Simulation summary

According to DFT-PBEsol, PrFe2Ge2 (space group I4/mmm) (remark: doubtful) has a magnetic moment of 0.3 μB/atom. When it is measured, the saturation moment per atom is 0.6 μB (in a saturating field, along c, 2 K, SQUID magnetisation at 55 kOe).

At the DFT-PBEsol level, MnNi₂Ge (space group Fm3̄m) (at the lattice parameters of MnNi₂Sb) shows a magnetic moment of 1.0 μB/atom.

According to LDA (VWN), cubic perovskite strontium ferrate(IV) (space group Pm3̄m) has a magnetic moment of 0.7 μB/atom. As measured, SrFeO3 (Pm-3m) has a saturation moment per atom of 0.7 μB (in a saturating field, 4 K, pulsed-field magnetization along [111]).

According to DFT (LDA), MnFe3B4 (space group Pm) (+2% biaxial strain in the (001) plane, other dimensions held) has a magnetic moment of 0.7 μB/atom.

At the DFT-PBEsol level, Fe₃MnPtNi (space group P4mm) (remark: doubtful) shows a magnetic moment of 1.0 μB/atom.

At the rSCAN level, HFeO₂ (space group Pmn2₁) (+2.25% shear, axes [100] and [001]) shows a magnetic moment of 0.2 μB/atom.

At the BLYP level, Cu3Fe (space group Fm-3m) shows a magnetic moment of 0.7 μB/atom.

According to DFT-PBE, ordered MnIrSn₀.₅Si₀.₅ (space group Pmn2₁) (+1% biaxial strain parallel to (001)) has a magnetic moment of 1.3 μB/atom.